Simulation summary

Ti4ZnGaN2 in P-3m1, 2 + 2 superlattice by SOGGA → mean atomic volume 12.6 Å^3/atom
trigonal ordered Mg0.5Zn0.5S in P3m1, 2 + 2 superlattice by HSE → mean atomic volume 21.3 Å^3/atom
monoclinic CuSF in C2/m by DFT-LDA → mean atomic volume 13.1 Å^3/atom
tetragonal CaCoAuSi2 in I-4m2 by r²SCAN → mean atomic volume 16.9 Å^3/atom
VRh in P4/mmm by GGA-PBEsol → mean atomic volume 13.2 Å^3/atom; vs measured: volume 13.58 Å³/atom (diffraction)
Sr2Y2CuAgSeSTe4 in Cm, 2 + 2 superlattice by r²SCAN → mean atomic volume 27.9 Å^3/atom
orthorhombic GdScCu4 in Pmna, 2 + 2 superlattice by r²SCAN → mean atomic volume 16.6 Å^3/atom
trigonal Pd2CuNiIn4Bi2 in P3m1, 2 + 2 superlattice by GGA-PBEsol → mean atomic volume 20.7 Å^3/atom
tetragonal ZrCuSiP in P4/nmm by PET-OMAD-S (machine-learned potential) → mean atomic volume 14.8 Å^3/atom
MoCr2 in Fd-3m by GGA-PBEsol → mean atomic volume 12.7 Å^3/atom
tetragonal LaFeGe3 in I4mm by GGA-PBEsol → mean atomic volume 18.3 Å^3/atom; vs measured: volume 19.01 Å³/atom (295 K, diffraction)
rhombohedral Ru2Pt3 in R-3m by SevenNet-0 (machine-learned potential) → mean atomic volume 15.1 Å^3/atom
tetragonal ordered Y3Ru2Zn0.5Cd0.5 in P4/mmm, 2 + 2 superlattice by r²SCAN → mean atomic volume 21.2 Å^3/atom
MoWGe4 in Cmmm, 1 + 1 superlattice by r²SCAN → mean atomic volume 15.1 Å^3/atom
trigonal ordered SnSSe0.75Te0.25 in P3m1 by rev-vdW-DF2 → mean atomic volume 25.3 Å^3/atom
tetragonal BaTiO3 in P4mm by rigid-ion Morse (force field) (remark: doubtful) → mean atomic volume 12.8 Å^3/atom; vs measured: volume 12.81 Å³/atom (298 K, diffraction)
tetragonal Ba2ScBiN6 in P4/mmm, 2 + 2 superlattice by HSE → mean atomic volume 16.0 Å^3/atom
trigonal Au2In2Bi in P3m1 by SevenNet-l3i5 (machine-learned potential) → mean atomic volume 26.2 Å^3/atom
MoPdPt in Cmmm, 1 + 1 superlattice by r²SCAN → mean atomic volume 15.1 Å^3/atom
BaC2 in C2/m by DFT-LDA → mean atomic volume 21.9 Å^3/atom
tetragonal CuO in P42/mmc by WC → mean atomic volume 10.7 Å^3/atom; vs measured: CuO (C2/c): volume 10.11 Å³/atom (diffraction)
rhombohedral Ti2Ta2Ru2Co3Ni3 in R3m, 2 + 2 superlattice by r²SCAN → mean atomic volume 13.0 Å^3/atom
hexagonal Mg2CrMoN4 in P-6m2, 1 + 1 superlattice by PET-OMat-S (machine-learned potential) → mean atomic volume 9.3 Å^3/atom
hexagonal ZrS in P63/mmc by r²SCAN → mean atomic volume 17.7 Å^3/atom; vs measured: ZrS (P4/nmm): volume 19.88 Å³/atom (diffraction)
orthorhombic Ta5V5Ru2 in Pmma, 2 + 2 superlattice by HISS → mean atomic volume 15.1 Å^3/atom
tetragonal ordered Sr0.5Ca0.5RhO in P-4m2, 1 + 1 superlattice by r²SCAN → mean atomic volume 16.8 Å^3/atom
2H-Ag by GGA-PBEsol → mean atomic volume 16.7 Å^3/atom; vs measured: volume 17.81 Å³/atom (diffraction)
MgSc2O in R-3m by GGA-PBEsol → mean atomic volume 16.9 Å^3/atom
tetragonal ordered ScIr2Sn0.5Ge0.5 in P4/mmm, 1 + 1 superlattice by SevenNet-0 (machine-learned potential) → mean atomic volume 16.1 Å^3/atom
tetragonal TaNbCo in P4/mbm, 1 + 1 superlattice by r²SCAN → mean atomic volume 15.3 Å^3/atom
wurtzite InAs in P63mc by r²SCAN → mean atomic volume 28.5 Å^3/atom; vs measured: InAs (F-43m): volume 27.79 Å³/atom (diffraction)
MgLa2C2 in I4/mmm by GGA-PBEsol → mean atomic volume 20.6 Å^3/atom